Calculated properties

[r2SCAN] tetragonal NiAu2Sr2O2Se2 (#139) (remark: doubtful; without LO-TO splitting): highest Γ-point phonon frequency = 430 cm-1
[MACE-MPA-0 (machine-learned potential)] Y2ZrP3 (I4/mmm) (remark: without LO-TO splitting): highest Γ-point phonon frequency = 324 cm-1
[r2SCAN] trigonal HgMnMg2Te4 (#156) (remark: not the ground state; without LO-TO splitting): highest Γ-point phonon frequency = 269 cm-1
[PET-OMAD-S (machine-learned potential)] α-cristobalite silicon dioxide (remark: without LO-TO splitting): highest Γ-point phonon frequency = 1166 cm-1; vs experiment: highest zone-centre phonon = 1196 cm⁻¹ (powder, infrared spectroscopy)